Computed values

vdW-DF-cx gives the (110) Co2 Ni2 Pd1 surface (I4mm, #107) (t_film = 5.3 Å) a net magnetic moment of 1.07 μB per atom.

LDA predicts that L10 NiPt (P4/mmm, #123) has a net magnetic moment of 0.53 μB per atom. Measurements on Ni0.5Pt0.5 (alloy, Fm-3m) find a saturation moment per atom of 0.22 μB (average moment per atom).

LDA predicts that Cl2 I2 Mn1 Ni1 (Cm, #8) has a net magnetic moment of 1.12 μB per atom.

LDA gives a free-standing 2D crystal of Ca1 I1 Ni1 P1 (R3m, #160) (3 ML) a net magnetic moment of 0.00 μB per atom.

GGA-PBEsol gives Fe3 Ni1 (Cmmm, #65) a net magnetic moment of 1.92 μB per atom.

GGA-PBE predicts that Co1 Fe2 Ni1 (Pmmm, #47) has a net magnetic moment of 1.84 μB per atom.

rev-vdW-DF2 predicts that a free-standing 2D crystal of Cl4 Cu1 Fe1 (C2/m, #12) (2 ML) has a net magnetic moment of 0.83 μB per atom.

LDA gives the (110) Mn1 Zn1 surface (Pm-3m, #221) (t_film = 4.2 Å) a net magnetic moment of 1.57 μB per atom.